- AgAl4 [No. 139]: PBE+D4 volume 16.0 Å³/atom
- In4MgO8Zn [No. 216], same cell size and shape as CdZnIn4O8: DFT (PBE) mean distance to the nearest neighbour 2.140 Å, mean distance from the Mg site to its 4 nearest neighbours 2.101 Å
- MoS2Se2W [No. 6], (001) plane strained biaxially by -3%: revPBE hole mass (harmonic mean over directions) 0.922 m_e
- LaB6 (lanthanum hexaboride) [No. 221]: DFT (PBEsol) volume 10.1 Å³/atom; vs measured: volume = 10.26 Å³/atom (diffraction)
- Al2IrRh [No. 123], (001) plane strained biaxially by +2%: PET-OMat-S (machine-learned potential) volume 13.9 Å³/atom
- PtS2SnTe2 [No. 10], (001) plane strained biaxially by -1.5%: DFT (PBEsol) volume 23.6 Å³/atom
- NaS (disodium disulfide) [No. 225], under an applied pressure of 6 GPa: DFT (PBE) computed band gap 0.00 eV
- FeNiPdPt [No. 25], (001) biaxial strain, ε_∥ = +3.6%, ε_⊥ = 0: DFT (PBE) net magnetic moment 1.15 μB/atom
- GeSi [No. 53], shear strain of +4.5% between the [100] and [010] directions: GFN1-xTB (tight binding) lowest optical phonon at the zone centre (negative if imaginary) 64.43 cm⁻¹
- PbBr2 (plumbous bromide), two-dimensional structure: DFT (PBEsol) lattice constant a 4.368 Å, mean distance to the nearest neighbour 3.025 Å, height between the outermost atoms 3.339 Å, shortest distance from Br to its first shell of neighbours 3.025 Å, longest distance from Br to its first shell of neighbours 3.025 Å
- Al3GdPd [No. 65]: PBE+U net magnetic moment 0.00 μB/atom
- cubic tripotassium bismuthide, -1% [110] uniaxial strain: rev-vdW-DF2 (remark: without LO-TO splitting) highest zone-center phonon frequency 114 cm-1